Calculated properties

B$_4$Ti$_3$V (Pm, monoclinic)
functional: LAK
DOS near E$_F$ (about ±0.2 eV): 0.439 states/eV per atom

C$_3$HfNbTa (I4mm, tetragonal)
functional: SCAN
DOS near E$_F$ (about ±0.2 eV): 0.296 states/eV per atom

CaNb$_2$O$_6$Ta (Amm2, orthorhombic), -4.5% equibiaxial strain in (100)
functional: PBE
DOS near E$_F$ (about ±0.2 eV): 0.443 states/eV per atom

NbS$_6$W$_2$, sheet, +2.4% uniaxial strain along the shortest lattice vector
functional: MS2
DOS near E$_F$ (about ±0.2 eV): 0.290 states/eV per atom

Fe$_2$PdPt (P4/mmm, tetragonal)
functional: r2SCAN
DOS near E$_F$ (about ±0.2 eV): 0.607 states/eV per atom
mean Fermi velocity ⟨v$_F$⟩: 5.205 10⁵ m/s
spin polarization near the Fermi level: -56.20 %
maximum atom-resolved spin moment: 3.217 Bohr magnetons

HfN$_2$V (P4/mmm, tetragonal), under uniaxial strain of -3.6% in the [100] direction
functional: PBE
remark: not the ground state
DOS near E$_F$ (about ±0.2 eV): 0.691 states/eV per atom
mean Fermi velocity ⟨v$_F$⟩: 3.710 10⁵ m/s
spin polarization near the Fermi level: 48.12 %
maximum atom-resolved spin moment: 1.262 Bohr magnetons
applied uniaxial stress (σ > 0 for tension): -13.30 GPa

MoNaO$_3$ (R$\bar{3}$c, rhombohedral)
functional: LDA
DOS near E$_F$ (about ±0.2 eV): 0.215 states/eV per atom

anti-NiAs-type NNb, NiAs-type before relaxation
functional: MS2
DOS near E$_F$ (about ±0.2 eV): 0.294 states/eV per atom
mean Fermi velocity ⟨v$_F$⟩: 4.499 10⁵ m/s

As$_2$MgSn (Ima2, orthorhombic), with the lattice vectors of MgSnSb$_2$
functional: PBE
DOS near E$_F$ (about ±0.2 eV): 0.462 states/eV per atom

CoNiSi$_4$ (P4/mmm, tetragonal)
functional: LDA
DOS near E$_F$ (about ±0.2 eV): 0.181 states/eV per atom

AuGe$_2$ (Fm$\bar{3}$m, cubic)
functional: LDA
DOS near E$_F$ (about ±0.2 eV): 0.507 states/eV per atom
mean Fermi velocity ⟨v$_F$⟩: 9.007 10⁵ m/s

ordered In$_{0.5}$Ga$_{0.5}$ (R$\bar{3}$m, rhombohedral)
functional: RPBE
remark: doubtful
DOS near E$_F$ (about ±0.2 eV): 0.404 states/eV per atom

N$_2$TaW (Pmm2, orthorhombic), +1.5% equibiaxial strain in (100)
functional: PBE
DOS near E$_F$ (about ±0.2 eV): 0.417 states/eV per atom
mean Fermi velocity ⟨v$_F$⟩: 4.805 10⁵ m/s
total energy per atom referenced to zero strain: 10.01 meV/atom
average in-plane stress (tensile positive): 10.12 GPa

Ce2BiO2 (I4/mmm), +3% biaxial strain in the (100) plane, other dimensions held
functional: PBEsol
remark: doubtful
DOS near E$_F$ (about ±0.2 eV): 2.235 states/eV per atom

ZnLiAl (P4mm), on the lattice of ZnGaAl
functional: r2SCAN
DOS near E$_F$ (about ±0.2 eV): 0.343 states/eV per atom
mean Fermi velocity ⟨v$_F$⟩: 9.619 10⁵ m/s

Cu$_3$Ni$_3$Sn$_2$ (P$\bar{6}$m2, hexagonal), +4.5% shear deformation between [11$\bar{2}$0] and [1$\bar{1}$00]
functional: PBE
DOS near E$_F$ (about ±0.2 eV): 0.515 states/eV per atom

CuO (P4$_2$/mmc, tetragonal)
functional: r2SCAN
DOS near E$_F$ (about ±0.2 eV): 0.547 states/eV per atom
mean Fermi velocity ⟨v$_F$⟩: 2.996 10⁵ m/s

HfNi$_4$Sc (F$\bar{4}$3m, cubic)
functional: PBEsol
DOS near E$_F$ (about ±0.2 eV): 0.674 states/eV per atom

BaTe$_3$Ti (P6$_3$/mmc, hexagonal), +2% equibiaxial strain in (0001)
functional: r2SCAN
DOS near E$_F$ (about ±0.2 eV): 0.379 states/eV per atom
total energy per atom referenced to zero strain: 5.228 meV/atom
average in-plane stress (tensile positive): 1.290 GPa

HfZrN2 (P4/mmm), on the lattice of HfTiN2
functional: PBE
DOS near E$_F$ (about ±0.2 eV): 0.284 states/eV per atom
mean Fermi velocity ⟨v$_F$⟩: 10.72 10⁵ m/s

ordered YRe$_2$Si$_{0.5}$Ge$_{0.5}$C (Amm2, orthorhombic)
functional: PBEsol
remark: doubtful: the average over energy may be far from the value at the Fermi level itself, and can even change the other way
DOS near E$_F$ (about ±0.2 eV): 0.489 states/eV per atom

ordered ZrS$_{1.5}$Te$_{0.5}$ (P3m1, trigonal), with the lattice vectors of W$_2$S$_3$Te
functional: optB88-vdW
DOS near E$_F$ (about ±0.2 eV): 0.664 states/eV per atom

MgNi$_4$Pb (P$\bar{6}$m2, hexagonal), pressurized to 10 GPa
functional: PW91
DOS near E$_F$ (about ±0.2 eV): 0.622 states/eV per atom

BiCuH$_4$ (Cmmm, orthorhombic), pressurized to 1 GPa
functional: LDA
DOS near E$_F$ (about ±0.2 eV): 0.240 states/eV per atom

CCl$_2$Co$_2$ (P$\bar{3}$m1, trigonal)
functional: rVV10
DOS near E$_F$ (about ±0.2 eV): 0.534 states/eV per atom
spin polarization near the Fermi level: -31.90 %
Voigt–Reuss–Hill shear modulus: 18.79 GPa
aggregate Young's modulus Y (VRH): 51.12 GPa
elastic constant C$_{11}$: 154.5 GPa
elastic constant C$_{12}$: 95.18 GPa

L12 Fe3Pt (Pm-3m), +1.2% biaxial strain in the (001) plane
functional: PBEsol
DOS near E$_F$ (about ±0.2 eV): 1.142 states/eV per atom
mean Fermi velocity ⟨v$_F$⟩: 3.140 10⁵ m/s
spin polarization near the Fermi level: -45.08 %
maximum atom-resolved spin moment: 2.623 Bohr magnetons
total energy per atom referenced to zero strain: 1.259 meV/atom
average in-plane stress (tensile positive): 1.096 GPa
expt.: unstrained Fe3Pt (Pm-3m): ordered moment = 2.7 μB (for Fe)

MoSe$_4$V, sheet, with the lattice vectors of MoVS$_4$
functional: r2SCAN
DOS near E$_F$ (about ±0.2 eV): 0.525 states/eV per atom

PtS$_2$Se$_2$Ta (C2/m, monoclinic)
functional: MS2
DOS near E$_F$ (about ±0.2 eV): 0.582 states/eV per atom

HfZr (Cmmm), at 3 GPa
functional: PBE
DOS near E$_F$ (about ±0.2 eV): 1.578 states/eV per atom
mean Fermi velocity ⟨v$_F$⟩: 3.633 10⁵ m/s

PbSi (P6$_3$mc, hexagonal), with the lattice vectors of SiIn
functional: PBE
DOS near E$_F$ (about ±0.2 eV): 0.276 states/eV per atom
mean Fermi velocity ⟨v$_F$⟩: 4.979 10⁵ m/s

CdPbTe$_2$ (P4/mmm, tetragonal)
functional: WC
remark: doubtful
DOS near E$_F$ (about ±0.2 eV): 0.233 states/eV per atom

C$_3$Hf$_4$N (Pm$\bar{3}$m, cubic)
functional: r2SCAN
DOS near E$_F$ (about ±0.2 eV): 0.151 states/eV per atom
Voigt–Reuss–Hill shear modulus: 210.1 GPa
aggregate Young's modulus Y (VRH): 498.5 GPa
elastic constant C$_{11}$: 563.7 GPa
elastic constant C$_{12}$: 115.7 GPa
elastic constant C$_{44}$: 201.2 GPa